Simulation summary

| compound | space group | system | functional | remark | result | experiment |
|---|---|---|---|---|---|---|
| Cu2SnGeO6 | Pmm2 | - | PBEsol+D3(BJ) | not the ground state | density of states N(E) averaged over approximately EF ± 0.4 eV 0.299 states/eV per atom; spin polarization ratio near the Fermi energy -23.66 %; maximum local spin moment 0.386 μB | - |
| MoTaW4 | Cmmm | - | GGA-PBEsol | - | θD from elastic constants 371.6 K | - |
| ordered SrS0.5Te0.5 | P4/nmm | - | GGA-PBEsol | without LO-TO splitting | highest-frequency Γ mode without LO–TO splitting 272 1/cm | - |
| RbAsCl3F | P1 | - | WC | doubtful | mh* (harmonic average over directions) 2.279 m_0 | - |
| GaRhF6 | R-3 | - | WC | - | E_form -1.99 eV/atom | - |
| W3NbSi2C6 | P3m1 | - | HSE | - | density of states N(E) averaged over approximately EF ± 0.4 eV 0.365 states/eV per atom | - |
| L12 TiPd3 | Pm-3m | +1.5% uniaxial strain parallel to [111] | HSE | - | average volume per atom 14.8 A^3/atom | unstrained TiPd3 (Pm-3m): volume = 13.94 Å³/atom (diffraction) |
| Ag3NbS4 | P-43m | - | r²SCAN | - | mh* (harmonic average over directions) 0.772 m_0 | - |
| Bi2Sn3P6 | R3m | on the lattice of Bi2Sn3As6 | r2SCAN+SOC | - | density of states N(E) averaged over approximately EF ± 0.4 eV 0.243 states/eV per atom | - |
| MgAg2SiSe4 | I-4 | - | r²SCAN | - | E_form -0.62 eV/atom | - |
| CsAgF2 | R-3m | lattice parameters set to RbAgF2 values | r²SCAN | - | mean NN distance 2.187 Å; average of the 6 shortest interatomic distances from the Cs site 2.781 Å | - |
| Ga5PAs2Sb2 | R3m | - | HISS | - | calculated band gap Eg 0.51 eV | - |
| Cd2PbS2Te | Imm2 | - | HISS | - | average volume per atom 30.0 A^3/atom | - |
| ordered In0.25Ga0.75As | P3m1 | - | r²SCAN | - | lattice parameter a 4.070 Å; length of lattice vector c 13.47 Å; mass density 5.360 g/cm3; mean NN distance 2.477 Å | - |
| Fe4Ni5 | I4/mmm | - | r2SCAN+rVV10 | - | density of states N(E) averaged over approximately EF ± 0.2 eV 0.863 states/eV per atom; spin polarization ratio near the Fermi energy -68.61 %; maximum local spin moment 3.035 μB | - |
| LaLu3S8 | P1 | - | GGA-PBEsol | - | speed of sound (shear waves, polycrystal) 2.238 km s⁻¹; θD from elastic constants 266.4 K | - |
| BaSnTeO6 | P-6c2 | - | vdW-DF2 | without LO-TO splitting | highest-frequency Γ mode without LO–TO splitting 606 1/cm | - |
| Ag2InBSe4 | I-4 | - | PBE0-1/3 | - | calculated Eg (direct) 2.878 eV | - |
| Zn4P2IBr | I-4 | - | GGA-PBEsol | - | static dielectric constant 13.7 | - |
| AlNbO4 | P2/c | - | TASK | - | conduction-band effective mass 1.65 m_0 | - |
| LaCoNiP2 | I-4m2 | - | LDA | - | magnetization M 0.10 μ_B/atom | - |
| CoPtSi4 | P4/mmm | external pressure of 12 GPa | BEEF-vdW | - | average volume per atom 13.5 A^3/atom | - |
| Ba2CaMgC4O12 | Pm | - | GGA-PBEsol | - | conduction-band effective mass 2.02 m_0 | - |
| Cd3SnS2Te2 | P3m1 | external pressure of 6 GPa | PET-OMat-S (machine-learned potential) | - | lowest zone-center optical phonon frequency (negative if imaginary) -31.06 1/cm | - |
| CdBe2S2Se | Imm2 | +0.8% uniaxial strain parallel to [100] | r²SCAN | - | lowest zone-center optical phonon frequency (negative if imaginary) 86.87 1/cm; average high-frequency dielectric constant 5.557; orientationally averaged refractive index in the long-wavelength limit 2.357 | - |
| Pb2CdSn2S5 | R-3m | +0.75% (0001) biaxial strain | GGA-PBEsol | without LO-TO splitting | highest-frequency Γ mode without LO–TO splitting 236 1/cm | - |
| LaCo2SiGe | I4mm | - | HSE12s+SOC | - | calculated band gap Eg 0.00 eV | - |
| CsRb2ReO4 | I-4 | - | HSE | - | calculated Eg (direct) 3.384 eV; mh* (harmonic average over directions) 4.793 m_0; shear modulus (VRH average) 11.20 GPa; E_Hill 29.59 GPa; single-crystal elastic constant C11 62.53 GPa; single-crystal elastic constant C12 21.19 GPa | - |
| Hf4N | Cmmm | - | GGA-PBEsol | without LO-TO splitting | highest-frequency Γ mode without LO–TO splitting 544 1/cm | - |
| La2SnSe | R-3m | - | GGA-PBEsol | - | E_form -1.36 eV/atom | - |
| Hf2TiCN | R3m | - | SCAN+rVV10 | - | density of states N(E) averaged over approximately EF ± 0.2 eV 0.625 states/eV per atom | - |
| CdSc3C | Pm-3m | - | r²SCAN | - | E_form -0.60 eV/atom | - |